{"formula": "HfZrCoSi2", "sg": "#119", "xc": "DFT (LDA)", "magnetization M [μB per atom]": 0.14}
{"formula": "ordered Zr0.5Ti0.5PdSi", "sg": "#115", "case": "ordered P-4m2 structure with 100% unlike-atom pairs", "xc": "PBEsol+DMFT", "largest local d moment surviving at long times in the paramagnet [Bohr magnetons]": 0.029, "largest instantaneous d-shell moment m_inst [Bohr magnetons]": 1.600}
{"formula": "BaCu3O4", "sg": "#65", "xc": "OFR2", "remark": "doubtful", "magnetization M [μB per atom]": 0.12}
{"formula": "HfCo2NiSi5", "sg": "#156", "xc": "hybrid DFT (HSE06)", "remark": "doubtful: it includes the strain energy of another functional's geometry", "E_f [eV/atom]": -0.38}
{"formula": "HfFe2Ge", "sg": "#225", "xc": "DFT (PBEsol)", "B0 [GPa]": 219}
{"formula": "LiP3O8", "sg": "C2/m", "xc": "DFT (r2SCAN)", "strong-absorption onset (α = 10 μm⁻¹) [eV]": 7.449, "589 nm reflectivity [%]": 5.672, "index of refraction at 589 nm": 1.625, "imaginary part of the refractive index at 589 nm": 0.000, "index of refraction at 193 nm": 1.862, "imaginary part of the refractive index at 193 nm": 0.044}
{"formula": "KNaPuCl6", "sg": "#8", "case": "(001) in-plane biaxial strain of +2%", "xc": "hybrid DFT (HSE06)", "theoretical Eg [eV]": 3.22}
{"formula": "ScB12", "sg": "#225", "xc": "AM05", "theoretical Eg [eV]": 0.00, "experiment": "ScB12 (phase not stated): band gap = 0 eV (a metal, no gap)"}
{"formula": "cubic CaSiO3 perovskite", "case": "uniaxial [001] strain of -4.5%", "xc": "DFT (PBEsol)", "average volume per atom [Å3/atom]": 9.0, "experiment": "unstrained CaSiO3 (P-1): volume = 13.23 Å³/atom (diffraction)"}
{"formula": "PbNiO3", "sg": "#221", "xc": "hybrid DFT (HSE06)", "B0 [GPa]": 185}
{"formula": "Y3Zn4Al2", "sg": "#12", "xc": "PET-OMat-S (machine-learned potential)", "E_f [eV/atom]": -0.46}
{"formula": "C2H5N3S3", "sg": "#9", "xc": "HSE06+D3", "theoretical Eg [eV]": 2.53}
{"formula": "ordered Zn0.875Hg0.125Se0.875Te0.125", "sg": "#156", "xc": "AM05", "theoretical Eg [eV]": 0.31}
{"formula": "Y2CoPt3Si4", "sg": "#115", "xc": "DFT (r2SCAN)", "D(E) averaged from about 0.2 eV below to about 0.2 eV above EF [states/eV per atom]": 0.386, "spin polarization near the Fermi level [%]": 6.91, "Voigt–Reuss–Hill shear modulus [GPa]": 63.71, "polycrystalline Young's modulus (Hill) [GPa]": 168.8, "c11 [GPa]": 244.1, "c12 [GPa]": 86.94}
{"formula": "Sc5Ge3", "sg": "#193", "case": "(0001) in-plane biaxial strain of +3%", "xc": "PET-OMAD-S (machine-learned potential)", "average volume per atom [Å3/atom]": 20.4}
{"formula": "Ti4CoAl3", "sg": "#8", "case": "+1% equibiaxial strain in (001), other strain components zero", "xc": "DFT (r2SCAN)", "D(E) averaged from about 0.2 eV below to about 0.2 eV above EF [states/eV per atom]": 0.878, "E_strain [meV atom⁻¹]": 2.696, "⟨σ∥⟩ (tension positive) [GPa]": 2.742}
{"formula": "Al5As3Se3", "sg": "#25", "xc": "rev-vdW-DF2", "theoretical Eg [eV]": 1.28}
{"formula": "Co5NiTe8", "sg": "#216", "xc": "MACE-MPA-0 (machine-learned potential)", "minimum optical phonon frequency ω_min at the Γ point (imaginary modes negative) [1/cm]": 83.33}
{"formula": "Hg2Pb3SnS6", "sg": "P3m1", "xc": "hybrid DFT (HSE06)", "theoretical Eg [eV]": 0.51}
{"formula": "Ti4FeCu3", "sg": "#123", "xc": "SevenNet-0 (machine-learned potential)", "remark": "doubtful: it relaxed to a cell whose proportions differ from the given one's by over 8%", "minimum optical phonon frequency ω_min at the Γ point (imaginary modes negative) [1/cm]": 60.27}
{"formula": "MnIr2", "sg": "#63", "xc": "MS1", "remark": "not the ground state; doubtful", "D(E) averaged from about 0.2 eV below to about 0.2 eV above EF [states/eV per atom]": 0.946}
{"formula": "ordered LaNiSn0.5Si0.5As", "sg": "#99", "xc": "hybrid DFT (HSE06)", "D(E) averaged from about 0.2 eV below to about 0.2 eV above EF [states/eV per atom]": 0.451}
{"formula": "BaSnV2O8", "sg": "#164", "xc": "CHGNet 0.3.0 (machine-learned potential)", "B0 [GPa]": 48}
{"formula": "C9H7P3", "sg": "#2", "xc": "r²SCAN+D3(BJ)", "me* [m₀]": 1.63}